{"formula": "double perovskite NaK2GaF6", "xc": "r2SCAN meta-GGA", "density [g/cc]": 3.413, "mean distance to the closest neighbouring atom [Å]": 2.128, "unit-cell edge length a [Å]": 8.215, "mean nearest-neighbour (NN) distance of potassium for a coordination number of 12 [Å]": 2.909, "lab value": "a = 8.246 Å (elpasolite, X-ray diffraction)"}
{"formula": "TeO2", "sg": "Fdd2, No. 43", "case": "under 15 GPa", "xc": "DFT (PBEsol)", "cell volume per atom [Å³/atom]": 12.3, "lab value": "TeO2 (P41212) at ambient pressure: volume 14.66 Å³/atom (diffraction)"}
{"formula": "In5AlAs3P3", "sg": "P3m1", "xc": "DFT-LDA", "remark": "doubtful: the gap is so narrow that the bands may be inverted", "electron effective mass [m₀]": 0.02}
{"formula": "SrInS2Cl", "sg": "C2/m", "xc": "SCAN+rVV10", "remark": "doubtful: it includes the strain energy of another functional's geometry", "formation enthalpy [eV per atom]": -1.59}
{"formula": "Mg3MnSe2Te2", "sg": "R3m, No. 160", "xc": "rSCAN", "remark": "not the ground state", "magnetic moment per atom [μB/atom]": 0.62}
{"formula": "AgAlS2", "sg": "R-3m, No. 166", "case": "-3.6% [1-100] uniaxial strain, lateral dimensions fixed", "xc": "r2SCAN50", "calculated lowest direct bandgap [eV]": 5.521, "lab value": "unstrained AgAlS2 (chalcopyrite, I-42d): band gap 3.13 eV"}
{"formula": "FeAlGe", "sg": "P4/nmm, No. 129", "xc": "HISS", "cell volume per atom [Å³/atom]": 13.8}
{"formula": "rocksalt TaC", "sg": "Fm-3m, No. 225", "case": "biaxially strained by +0.8% in the (110) plane", "xc": "rev-vdW-DF2", "DOS within ~0.2 eV of EF [states/eV per atom]": 0.315, "mean Fermi speed [10⁵ m/s]": 9.491, "strain energy Es [meV atom⁻¹]": 2.794, "avg. in-plane stress (+ = tension) [GPa]": 5.124}